Calculated properties

Task: estimate the HSE result for Ba-site Ti (8-fold site) in Ba3 O5 Si1 in I4/mcm (1/12 substitution).
Answer: computed max. energy gap near EF 2.959 eV and computed highest occupied to lowest unoccupied eigenvalue gap 1.492 eV

Task: estimate the DSH result for Se-site Te (next to 3 Cd and 1 Zn) in Cd2 Se3 Zn1 in P31m (1/18 substitution).
Answer: computed max. energy gap near EF 2.128 eV and computed highest occupied to lowest unoccupied eigenvalue gap 2.128 eV
In the lab, undoped Cd2 Se3 Zn1 (alloy, P63mc) shows a band gap of 1.99 eV (295 K, photoluminescence).

Task: estimate the HSE result for a neutral vacant As site (site 1 of 3) in Al3 As3 In2 Sb2 in Imm2 (supercell of 50 atoms).
Answer: computed max. energy gap near EF 0.473 eV and computed highest occupied to lowest unoccupied eigenvalue gap 0.000 eV

Task: estimate the HSE result for neutral Cu at an interstitial site in Ga2 Hf1 Mg1 O6 in R3 (supercell of 40 atoms).
Answer: computed max. energy gap near EF 2.780 eV and computed highest occupied to lowest unoccupied eigenvalue gap 0.000 eV

Q: What does HSE give for neutral Cu at an interstitial site in Cd5 S1 Se4 in I-4 (supercell of 30 atoms)?
A: The computed max. energy gap near EF is 1.321 eV and the computed highest occupied to lowest unoccupied eigenvalue gap is 0.000 eV.

Task: estimate the DD-r2SCANH result for Ca-site Na in Ca1 Cl3 K1 in Cmcm (1/6 substitution) (remark: doubtful: the step to a band edge, which was taken from another method's bands, may not hold here).
Answer: computed max. energy gap near EF 6.683 eV

Q: What does GGA-PBEsol give for Te-site Bi (site 5 of 7) in Be3 Te7 Zn4 in R3m (3.57% Bi doping)?
A: The computed max. energy gap near EF is 1.577 eV and the computed highest occupied to lowest unoccupied eigenvalue gap is 0.000 eV.

Q: What does HSE give for a neutral Sn-on-Se antisite (next to 6 Pb) in Pb2Cd2SnSe5 in C2/m (30-atom cell)?
A: The computed max. energy gap near EF is 0.324 eV, the computed highest occupied to lowest unoccupied eigenvalue gap is 0.000 eV and the maximum site-projected spin moment is 0.390 Bohr magnetons.